Formula  Symmetry  System  Theory  Remark  Result  measured
lead titanium tin oxide Pb₃Ti₂SnO₉  No. 6  -  LAK  -  formation energy -2.36 eV/atom  -
zinc hafnium oxide ZnHfO₃  No. 161  -  GGA-PBEsol  -  volume 11.4 Å³/atom  -
indium gallium oxide InGaO₃  No. 148  biaxially strained by -2.4% in the (0001) plane  PET-MAD-S 1.6 (machine-learned potential)  -  energy relative to the unstrained cell 16.70 meV/atom; mean in-plane stress, positive in tension -10.28 GPa  -
ordered Ca₀.₅Ba₀.₅Hf₀.₅Zr₀.₅O₃  No. 6  +1% [100] uniaxial strain  GGA-PBEsol  -  energy relative to the unstrained cell 0.692 meV/atom; uniaxial stress, positive in tension 1.747 GPa  -
boron nitride  No. 187  biaxially strained by +3% in the (0001) plane  GFN1-xTB (tight binding)  -  energy relative to the unstrained cell 51.19 meV/atom; mean in-plane stress, positive in tension 27.64 GPa  -
LaTiO2Te  P4/mmm  -  r2SCAN+rVV10  doubtful: it includes the strain energy of another functional's geometry  formation energy -2.09 eV/atom  -
Ca2Sc2CAs2  P-6m2  +2.4% uniaxial strain along [0001]  GGA-PBEsol  without LO-TO splitting  highest zone-center phonon 405 cm-1  -
TiAl2  Cmmm  +0.75% uniaxial strain along [001]  GGA-PBE  -  lattice constant a 3.926 Å; lattice constant b 12.13 Å; lattice constant c 4.036 Å; density 3.518 g/cm³; mean distance to the nearest neighbour 2.730 Å; shortest distance from Ti to its first shell of neighbours 2.729 Å  TiAl2 (Cmmm): a = 3.959, b = 12.094, c = 4.032 Å (diffraction, on the paper's own axes); unstrained TiAl2 (I41/amd): density 3.512 g/cm³ (X-ray density)
ZrSn2N4  Pm  -  GGA-PBEsol  -  mean distance from the Zr site to its 4 nearest neighbours 2.067 Å  -
TaNbCN  No. 160  -  GGA-PBEsol  -  density of states within about 0.2 eV of the Fermi level 0.294 states/eV per atom; mean Fermi velocity 7.786 10⁵ m/s  -
cubic aluminum phosphide  -  -  HSE06+D3(BJ)  -  calculated smallest direct gap 4.216 eV  smallest direct gap 3.62 eV (zincblende, 298 K)
intermetallic Ti₂Ru₄IrAl₃  No. 99  -  GGA-PBEsol  -  lattice constant a 3.019 Å; lattice constant c 14.98 Å; density 9.400 g/cm³; mean distance to the nearest neighbour 2.590 Å  -
Ta4Ge3C  P-43m  -  PET-OMAD-S (machine-learned potential)  -  formation energy 0.68 eV/atom  -
zinc silicon nitride  No. 156  -  PBE0@PBE  -  calculated smallest direct gap 2.769 eV  -
indium gallium aluminum nitride InGa₂Al₃N₆  No. 157  -  HSE06@PBE  -  calculated band gap 3.42 eV  -
calcium cadmium zinc oxide CaCd₃Zn₂O₆  No. 156  -  DFT-LDA  doubtful: the gap is so narrow that the bands may be crossed or inverted  calculated smallest direct gap 0.019 eV  -
barium aluminum titanium oxide BaAl₂TiO₆  No. 155  -  PBE0  -  calculated band gap 3.52 eV  -
rock-salt calcium selenide  No. 225  -  GW (G0W0 from PBE)  -  calculated band gap 3.81 eV  band gap 3.85 eV (NaCl type, single crystal, 2 K, indirect, X conduction band to Gamma valence band)
V3O4  Fd-3m  -  MACE-MPA-0 (machine-learned potential)  without LO-TO splitting  highest zone-center phonon 605 cm-1  -
TiVO4  P-421m  -3% uniaxial strain along [001], other dimensions held  WC  -  density of states within about 0.4 eV of the Fermi level 0.372 states/eV per atom; spin polarisation near the Fermi level 78.25 %; largest spin moment on one atom 0.839 μB  -
B2 MnPd  -  -  RPBE  not the ground state  density of states at the Fermi level 0.556 states/eV per atom; spin polarisation near the Fermi level -50.24 %; largest spin moment on one atom 3.989 μB  MnPd (P4/mmm): ordered moment 4.4 μB (for Mn, neutron diffraction)
AuGa2  P-3m1  -  PET-OMat-S (machine-learned potential)  -  bulk modulus 64 GPa  -
SrLa2NiO5  I4/mcm  -  PBE+U  -  volume 15.1 Å³/atom  -
Sr2MgReO6  Fm-3m  at 20 GPa  GGA-PBE  -  magnetic moment 0.00 μB/atom  -